Simulation summary

[HSE06 hybrid DFT] PdAg3 in P63/mmc, neutral Pd-on-Ag antisite, 24-atom cell, Pd-rich (remark: doubtful: it includes the strain energy of another functional's geometry): formation energy = -0.18 eV
[SCAN+rVV10] Ga2Al4P3Sb3 in P-4m2, neutral P-on-Al antisite (site 1 of 2), 24-atom cell, from the pure elements (remark: doubtful: it includes the strain energy of another functional's geometry): formation energy = 2.43 eV
[DFT-LDA] 4H-lead(II) iodide, two-dimensional (2D) nanosheet, 3-layer: calculated lowest direct bandgap = 2.199 eV; vs experiment: PbI2 (P63mc): optical gap 2.58 eV (nanostructure, 3 layers, 3 nm, 4 K, exciton photoluminescence peak wavelength)
[BEEF-vdW] monoclinic Mo₄SSe₄Te₃ in Cm, neutral Mo on the Te site (MoTe) (site 1 of 3), supercell size: 24 atoms: calculated largest eigenvalue gap in the neighborhood of the Fermi level = 0.214 eV, calculated E_gap (HOMO-LUMO) = 0.000 eV